First-principles data

Task: estimate the RPBE result for hexagonal P1 Zr2 (#189).
Answer: V/N 19.1 Å³ per atom

Q: What does PBE give for trigonal Mg1 Pb1 Se2 (#156)?
A: The V/N is 32.9 Å³ per atom.

Q: What does EAM (force field) give for orthorhombic Fe2 Ni4 Pd1 Pt1 (#47)?
A: The V/N is 11.9 Å³ per atom.

Task: estimate the PET-OMat-S (machine-learned potential) result for monoclinic ordered Zr0.5Ti0.5S2 (#13).
Answer: V/N 22.6 Å³ per atom

Task: estimate the r²SCAN result for tetragonal Cu2 La1 Si2 (#139) (+3% uniaxial strain parallel to [110]).
Answer: V/N 17.2 Å³ per atom

Task: estimate the revPBE result for orthorhombic Cu1 S2 (#58).
Answer: V/N 17.3 Å³ per atom
Experiment gives Cu1 S2 (P21) a volume of 15.50 Å³/atom (293 K, diffraction).

Q: What does optB88-vdW give for trigonal Bi6 Se5 Te1 (#156)?
A: The V/N is 32.5 Å³ per atom.

Task: estimate the MACE-MPA-0 (machine-learned potential) result for MnP-type NiSi (Pnma).
Answer: V/N 12.1 Å³ per atom
As measured, it has a volume of 12.09 Å³/atom (diffraction).

Q: What does PBEsol give for orthorhombic Au1 Cd4 Pb4 Pd3 (#21)?
A: The V/N is 21.6 Å³ per atom.

Task: estimate the GFN1-xTB (tight binding) result for monoclinic ordered MoS0.25Se1.75 (#6) (-1% uniaxial strain parallel to [100]) (remark: doubtful: it relaxed to a cell whose proportions differ from the given one's by over 8%).
Answer: V/N 19.8 Å³ per atom

Task: estimate the PBEsol result for rhombohedral ordered Sc0.6In0.4N (#166) (+1% uniaxial strain parallel to [0001]).
Answer: V/N 11.8 Å³ per atom

Task: estimate the CHGNet 0.3.0+D3(BJ) (machine-learned potential) result for rhombohedral ordered Cd0.4Zn0.6S0.6Te0.4 (#160).
Answer: V/N 24.9 Å³ per atom

Q: What does MACE-MPA-0 (machine-learned potential) give for monoclinic ordered Ge1.5Si1.5N4 (#6) (pressurized to 4 GPa)?
A: The V/N is 11.4 Å³ per atom.

Task: estimate the r²SCAN result for Ta6GeSi (Pm-3) (+1% biaxial strain in the (001) plane).
Answer: V/N 17.1 Å³ per atom

Q: What does PBEsol give for rhombohedral Ti1 W3 (#166)?
A: The V/N is 15.6 Å³ per atom.

Task: estimate the PBE result for ThCr2Si2-type LaPd2As2.
Answer: V/N 19.9 Å³ per atom